First-principles data

Task: estimate the PBEsol result for Ba$_{3}$W$_{2}$N$_{6}$ in I4/mmm.
Answer: volume 16 Å³ per atom

Q: What does SCAN+rVV10 give for CdGe2ZnO4 in Pm?
A: The volume is 14 Å³ per atom.

Q: What does PET-OMat-S (machine-learned potential) give for GeSi7 in Cm?
A: The volume is 21 Å³ per atom.

Task: estimate the r²SCAN result for Sc$_{2}$SnSb in R-3m.
Answer: volume 25 Å³ per atom

Task: estimate the BEEF-vdW result for NaGaTe2 in I4/mcm.
Answer: volume 30 Å³ per atom

Task: estimate the r²SCAN result for corundum vanadium trioxide in R-3c (+2% (11-20) biaxial strain) (remark: doubtful).
Answer: volume 10 Å³ per atom
Experimentally, unstrained V2O3 (R-3c) has a volume of 9.91 Å³/atom (diffraction).

Q: What does r²SCAN+rVV10 give for TaNbCo$_{2}$Si$_{2}$ in P-4m2 (-1.5% (001) biaxial strain)?
A: The volume is 14 Å³ per atom.

Q: What does MACE-MPA-0 (machine-learned potential) give for IrWO4 in I41md?
A: The volume is 12 Å³ per atom.

Q: What does MACE-MPA-0 (machine-learned potential) give for V$_{3}$Al in Pm-3n (+0.75% [110] uniaxial strain)?
A: The volume is 14 Å³ per atom.

Q: What does OFR2 give for ZnAg$_{3}$ in Pm-3m?
A: The volume is 16 Å³ per atom.

Task: estimate the PET-OMat-S+D3(BJ) (machine-learned potential) result for Sc2GaAlN4 in P4/mmm (-2.4% biaxial strain in the (001) plane).
Answer: volume 10 Å³ per atom

Task: estimate the r²SCAN result for Ti$_{4}$Ta$_{4}$CrMo in P-1 (-2.4% (001) biaxial strain).
Answer: volume 16 Å³ per atom

Task: estimate the PET-MAD-S 1.6 (machine-learned potential) result for AgCu$_{2}$Sn in Ama2.
Answer: volume 16 Å³ per atom

Q: What does PBEsol give for B5N2P2As in I-4m2 (at 7.5 GPa)?
A: The volume is 9 Å³ per atom.

Q: What does PET-OMat-S (machine-learned potential) give for NbRuSi in I4mm?
A: The volume is 15 Å³ per atom.

Q: What does rMS-RPBEl give for TiAg in P-3m1 (superlattice, 2/2 stacking)?
A: The volume is 17 Å³ per atom.
In the lab, TiAg (P4/mmm) shows a volume of 17.17 Å³/atom (diffraction).